Simulation summary

| formula | space group | system | functional | remark | result | observed |
|---|---|---|---|---|---|---|
| Fe3Mn | P2/m | - | WC | - | density of states within about 0.2 eV of the Fermi energy 1.009 states/eV per atom; Fermi velocity averaged over the Fermi surface 2.530 10⁵ m/s; spin polarization ratio near the Fermi energy 48.90 %; maximum site-projected spin moment 2.255 μ_B | - |
| Al2NP | P-6m2 | - | PBE+D3 | - | mean atomic volume 16.3 Å3/atom | - |
| Al2As5Ga2In | Cm | biaxially strained by +1% in the (001) plane | r2SCAN+D3(BJ) | - | calculated band gap 1.22 eV | - |
| GeSiN2O | P21 | +1.5% biaxial strain in the (100) plane | HSEsol | - | calculated minimum direct energy gap 4.948 eV | - |
| rock-salt barium selenide | Fm-3m | uniaxial strain ε = +3.6% along [111] | AM05 | without LO-TO splitting | highest-frequency Γ mode without LO–TO splitting 99 cm-1 | unstrained BaSe (Fm-3m): highest zone-centre phonon 100 cm⁻¹ (infrared reflection TO mode) |
| Al2Si2Y | P-3m1 | - | SevenNet-0 (machine-learned potential) | - | mean atomic volume 20.2 Å3/atom | volume 20.06 Å³/atom (diffraction) |
| MoS2Se2V | P3m1 | biaxially strained by +1.5% in the (0001) plane | optB88-vdW | - | spin polarization ratio near the Fermi energy -47.15 %; maximum site-projected spin moment 0.732 μ_B | - |
| GeSi2Sn | P-4m2 | biaxially strained by +2% in the (001) plane | LDA | - | lowest q = 0 optical phonon frequency ν_opt (minus sign if imaginary) 75.64 cm-1 | - |
| Cs2Pb2Br3I3 | Cmmm | - | PBEsol | - | compression modulus 18 GPa | - |
| Ru9Pt | P-6m2 | - | r2SCAN | - | density of states within about 0.2 eV of the Fermi energy 0.845 states/eV per atom | - |
| GeIr3Si2Ti3 | P-6 | biaxially strained by +1% in the (0001) plane | PBEsol | - | density of states within about 0.2 eV of the Fermi energy 0.800 states/eV per atom; strain-induced change in total energy 3.787 meV/atom; ⟨σ_∥⟩ (tension positive) 4.181 GPa | - |
| Al5BN6 | P3m1 | - | PBEsol | - | formation energy -1.31 eV per atom | - |
| zinc aluminate | Pnma | - | PBE | - | ρ 4.489 g/cm^3; average nearest-neighbor distance ⟨d_NN⟩ 1.865 Å; cell parameter a 9.449 Å; unit-cell parameter b 5.868 Å; c lattice constant 4.893 Å; average distance from the Zn site to its 4 nearest neighbors 1.975 Å | ZnAl2O4 (gahnite, Fd-3m): density 4.62 g/cm³ |
| A15 SiTa3 | - | - | PBE | - | density of states within about 0.2 eV of the Fermi energy 1.104 states/eV per atom | - |
| GaH12Sc3 | R-3m | - | PBEsol | - | calculated band gap 0.99 eV | - |
| rhombohedral barium titanate | - | biaxially strained by +1.2% in the (0001) plane | PBE | - | m_h* (harmonic average over directions) 1.500 m_e; strain-induced change in total energy 2.907 meV/atom; ⟨σ_∥⟩ (tension positive) 3.172 GPa | - |
| Ag2BiGaO4 | P-3m1 | - | PBEsol | - | compression modulus 110 GPa | - |
| AlCSiTa | R3m | at the lattice parameters of HfTaCSi | WC | - | density of states within about 0.2 eV of the Fermi energy 0.335 states/eV per atom; Fermi velocity averaged over the Fermi surface 5.705 10⁵ m/s | - |
| GeSc2Te4 | I-4m2 | - | PET-OMat-S (machine-learned potential) | - | mean atomic volume 29.5 Å3/atom | - |
| KLuHf2O6 | Amm2 | at 15 GPa | PBEsol | - | calculated band gap 4.16 eV | - |
| Co2RuSi3V3 | Imm2 | - | CHGNet 0.3.0 (machine-learned potential) | - | mean atomic volume 14.7 Å3/atom | - |
| CoHfSi | F-43m | biaxially strained by -2.25% in the (110) plane | LDA | - | calculated band gap 0.00 eV | - |
| In2Ni3Sb2 | C2/m | biaxially strained by +3% in the (001) plane, cell otherwise fixed | r2SCAN | - | average nearest-neighbor distance ⟨d_NN⟩ 2.602 Å; minimum first-shell distance around Ni 2.548 Å; maximum first-shell bond length around nickel 3.024 Å | - |
| Al3Co3NbTi | P-4m2 | - | PBEsol | - | formation energy -0.28 eV per atom | - |
| bismuth monotelluride | P-3m1 | - | GFN1-xTB (tight binding) | - | mean atomic volume 30.9 Å3/atom | volume 33.94 Å³/atom (diffraction) |
| gold(III) oxide | Fdd2 | at 4 GPa | HSE06@PBE | - | calculated band gap 2.48 eV | - |
| B3GaN4 | Imm2 | at 3 GPa | r2SCAN+rVV10 | - | cell parameter a 2.637 Å; unit-cell parameter b 12.42 Å; c lattice constant 4.733 Å; ρ 3.388 g/cm^3; average nearest-neighbor distance ⟨d_NN⟩ 1.498 Å; average distance from the Ga site to its 3 nearest neighbors 1.701 Å | - |
| sodium nickel phosphate | Pnma | - | PBE+U | - | cell parameter a 11.36 Å; unit-cell parameter b 6.448 Å; c lattice constant 4.689 Å | - |
| MoTe4W | Pm | sheared by +1.5% between the [010] and [001] axes | rVV10 | - | average nearest-neighbor distance ⟨d_NN⟩ 2.784 Å; minimum first-shell distance around Mo 2.739 Å; maximum first-shell bond length around molybdenum 2.907 Å | - |
| Hf3N8Si3 | R3 | uniaxial strain ε = +1.5% along [1-100] | PBEsol | - | c lattice constant 6.655 Å; ρ 7.517 g/cm^3; average nearest-neighbor distance ⟨d_NN⟩ 1.803 Å; minimum first-shell distance around Hf 1.958 Å; maximum first-shell bond length around hafnium 2.199 Å; avg. transverse strain ε_T -0.398 % | - |
| AsCCsLuSc | P4mm | - | B3LYP | - | calculated band gap 1.80 eV | - |
| α-ferrous sulfate | - | collinear AFM, moments changing sign from one (001) plane to the next | PBE | - | mean atomic volume 12.1 Å3/atom | FeSO4 (Pnma): volume 11.81 Å³/atom (293 K, diffraction) |